{"formula": "bismuth tin sulfide (Bi2SnS4)", "sg": "R-3m", "xc": "DFT (r2SCAN)", "volume [Å³ per atom]": 26.6}
{"formula": "Zn3In3Al4SnSbN12", "sg": "P1", "xc": "DFT (r2SCAN)", "density [g/cm³]": 5.77, "energy above competing phases [meV/atom]": 47, "cohesive energy [eV/atom]": 4.27}
{"formula": "Mo2SiTeSe3S2", "sg": "P21/c", "xc": "DFT (r2SCAN)", "formation energy [eV per atom]": -0.64}
{"formula": "manganese scandium nitride (Mn4ScN5)", "sg": "C2/m", "case": "(2 0 1) slab", "xc": "DFT (r2SCAN)", "work function [eV]": 3.62}
{"formula": "Hf4C3N", "sg": "Pm-3m", "case": "(1 0 0) slab", "xc": "DFT (r2SCAN)", "adsorption energy of whole NH3 in r2SCAN [eV]": -0.93}
{"formula": "Mg2PtO4", "sg": "I-42d", "xc": "DFT (r2SCAN)", "net magnetic moment [μB per atom]": 0.00}
{"formula": "samarium silver telluride (SmAgTe2)", "sg": "P21/c", "xc": "r²SCAN+rVV10", "density [g/cm³]": 7.50, "energy above competing phases [meV/atom]": 13}
{"formula": "Sr2La2Sc2GeSiO12", "sg": "R3", "case": "(11-20) slab", "xc": "DFT (r2SCAN)", "surface energy [J/m²]": 1.30}
{"formula": "Sr11CaGdBi11Cu12S36", "sg": "Pm", "xc": "DFT (r2SCAN)", "shear modulus [GPa]": 28, "Young's modulus [GPa]": 71}
{"formula": "AuP5O13", "sg": "P21", "case": "H at an interstitial site", "xc": "the study of a defect (r²SCAN+rVV10, against HSE06's band edges)", "defect's formation energy in mid-gap, under the growth that favours it [eV]": 1.38}
{"formula": "titanium arsenide (Ti4As3)", "sg": "I-43d", "xc": "DFT (r2SCAN)", "shear modulus [GPa]": 77, "Young's modulus [GPa]": 196}
{"formula": "RbGd2AlTa2O10", "sg": "C2/c", "xc": "r²SCAN+rVV10", "largest atomic moment [μB]": 6.86, "magnetisation [T]": 0.00, "lead of parallel spins over the best other order [meV per magnetic atom]": -1.8}
{"formula": "WC-type OsB", "lab value": "bulk modulus 431 GPa (powder)", "xc": "DFT (r2SCAN)", "bulk modulus [GPa]": 374}
{"formula": "actinium rhodium silicide (AcRhSi3)", "sg": "C2/m", "case": "(1 0 -2) slab", "xc": "DFT (r2SCAN)", "surface energy [J/m²]": 1.13}
{"formula": "strontium calcium tin oxide (SrCaSn2O6)", "sg": "Pmc21", "xc": "r²SCAN+rVV10", "volume [Å³ per atom]": 12.8}
{"formula": "Sc5GeTa18S36", "sg": "P312", "xc": "r²SCAN+rVV10", "volume [Å³ per atom]": 18.7}
{"formula": "Rb-Ni-In compound Rb2Ni9In11", "sg": "R-3m", "xc": "DFT (r2SCAN)", "net magnetic moment [μB per atom]": 0.00}
{"formula": "ruthenium aluminum silicide (Ru4AlSi3)", "sg": "Im-3m", "xc": "DFT (PBEsol)", "shear modulus [GPa]": 126, "Young's modulus [GPa]": 326}
{"formula": "Zr5N6", "sg": "P-3m1", "xc": "DFT (r2SCAN)", "shear modulus [GPa]": 100, "Young's modulus [GPa]": 263}
{"formula": "thallium telluride (Tl5Te3)", "sg": "I4/mcm", "xc": "r²SCAN+rVV10", "net magnetic moment [μB per atom]": 0.00}
{"formula": "lanthanum lutetium selenide (LaLuSe3)", "sg": "P21/m", "case": "(0 1 1) slab", "xc": "r²SCAN+rVV10", "remark": "perhaps lowered by a distortion", "surface energy [J/m²]": 0.88}
{"formula": "corundum-type In2O3", "lab value": "formation enthalpy -925.92 kJ/mol (α, 298 K)", "xc": "DFT (r2SCAN)", "formation energy [eV per atom]": -1.83}
{"formula": "Sc2HfO5", "sg": "Cmcm", "case": "(110) surface, against: GaAs", "xc": "band alignment (HSE06, as a correction to r²SCAN)", "barrier for electrons from GaAs by HSE06 [eV]": 3.21, "barrier for holes from GaAs by HSE06 [eV]": 2.02, "limiting barrier from GaAs by HSE06 at the most stable face [eV]": 2.02}
{"formula": "Pa-Pd-In compound PaPdIn5", "sg": "P4/mmm", "xc": "DFT (r2SCAN)", "shear modulus [GPa]": 40, "Young's modulus [GPa]": 103}
{"formula": "LiAlSi2O3N2", "sg": "P63/mmc", "xc": "DFT (r2SCAN)", "bulk modulus [GPa]": 169}
{"formula": "ZnWO4", "sg": "P2/c", "xc": "r²SCAN+rVV10", "shear modulus [GPa]": 60, "Young's modulus [GPa]": 161}
{"formula": "Rh-Pt compound RhPt2", "sg": "Cmcm", "xc": "r²SCAN+rVV10", "remark": "the magnetic order is undecided", "largest atomic moment [μB]": 0.82, "magnetisation [T]": 0.39, "size of the spin polarisation at Fermi level [%]": 12, "lead of parallel spins over the best other order [meV per magnetic atom]": 2}
{"formula": "silver nickel cobalt sulfide (AgNiCo4S8)", "sg": "F-43m", "case": "(1 0 0) slab", "xc": "DFT (r2SCAN)", "remark": "on the first side of (100), O next to Co, H to S", "barrier to splitting adsorbed H2O in r2SCAN [eV]": 1.17, "barrier to splitting gaseous H2O in r2SCAN [eV]": 0.43, "energy of H2O's fragments side by side in r2SCAN [eV]": 0.34, "transition-state energy for splitting H2O in r2SCAN [eV]": 0.43}
{"formula": "Be2TeSe", "sg": "Pna21", "xc": "r²SCAN+rVV10", "bulk modulus [GPa]": 70}
{"formula": "Fe6Ga5", "sg": "C2/m", "case": "(021) surface", "xc": "DFT (r2SCAN)", "surface energy [J/m²]": 1.75}
{"formula": "Sm3AlO6", "sg": "Cmc21", "xc": "r²SCAN+rVV10", "shear modulus [GPa]": 65, "Young's modulus [GPa]": 171}
{"formula": "vanadium sulfide (V5S4)", "sg": "I4/m", "xc": "DFT (r2SCAN)", "formation energy [eV per atom]": -1.08}